Formula & Symmetry & Case & Functional & Remark & Result & experimental value \\
\hline
Zn2SSe & P3m1 & +1.5% biaxial strain in the (0001) plane & r2SCAN & - & volume 21.6 Å³ per atom & - \\
TaVO5 & P21/m & +2% biaxial strain in the (100) plane & PBE & - & energy relative to the unstrained cell 12.16 meV/atom; mean in-plane stress, positive in tension 7.507 GPa & - \\
CoNi2Sn6 & Immm & - & PBEsol & - & density 8.408 g/cm³; mean distance to the nearest neighbour 2.660 Å; lattice constant a 4.362 Å; lattice constant b 6.162 Å; lattice constant c 13.06 Å; mean distance from the Sn site to its 4 nearest neighbours 2.668 Å & - \\
lutetium orthoaluminate & P6_3/mmc & (10-10) plane strained biaxially by -1.5% & PBEsol & - & volume 11.1 Å³ per atom & - \\
In2PSb & C222 & - & PET-OMat-S (machine-learned potential) & without LO-TO splitting & top optical phonon 180 cm⁻¹ & - \\
LaAu3SiAl & P2/m & - & PET-MAD-S 1.6 (machine-learned potential) & - & volume 19.6 Å³ per atom & - \\
Cd4HfSnO8 & P2/m & P = 5 GPa & PBE & - & volume 12.9 Å³ per atom & - \\
Cd5Ga3 & Pmmm & (010) plane strained biaxially by +3% & PBEsol & - & volume 20.7 Å³ per atom & - \\
NaLiNb2O6 & R3 & - & PBEsol & - & computed smallest direct gap 3.216 eV & - \\
silver chromium dioxide & C2/m & (010) plane strained biaxially by +1.5% & PBE+U & - & net moment 0.00 μB per atom & - \\
Sr2ZrSnO6 & I4/m & - & PBE & - & energy of formation -2.71 eV per atom & - \\
ordered AlP0.5As0.5 & R3m & +1% strain along the [0001] axis, no transverse cell relaxation & PBEsol & - & lowest optical phonon at the zone centre (negative if imaginary) 87.43 cm⁻¹; mean electronic relative permittivity 8.977 & - \\
cubic boron nitride & - & - & PBE0 & - & computed smallest direct gap 11.30 eV & BN (hexagonal layered, P63/mmc): smallest direct gap = 6.36 eV (film, 300 K, photocurrent excitation spectroscopy) \\
ordered Cd0.6Zn0.4S & R3m & -2% [11-20] uniaxial strain & Stillinger-Weber (force field) & - & volume 22.4 Å³ per atom & - \\
sodium iron arsenide & P4/nmm & -2% [001] uniaxial strain & PET-OMat-S (machine-learned potential) & - & lowest optical phonon at the zone centre (negative if imaginary) 127.8 cm⁻¹ & - \\
CoPt4Pd3Si8 & Pm & +3.6% uniaxial strain along [100] & PBEsol & - & density of states within about 0.4 eV of the Fermi level 0.263 states/eV per atom; energy relative to the unstrained cell 10.03 meV/atom; uniaxial stress, positive in tension 6.079 GPa & - \\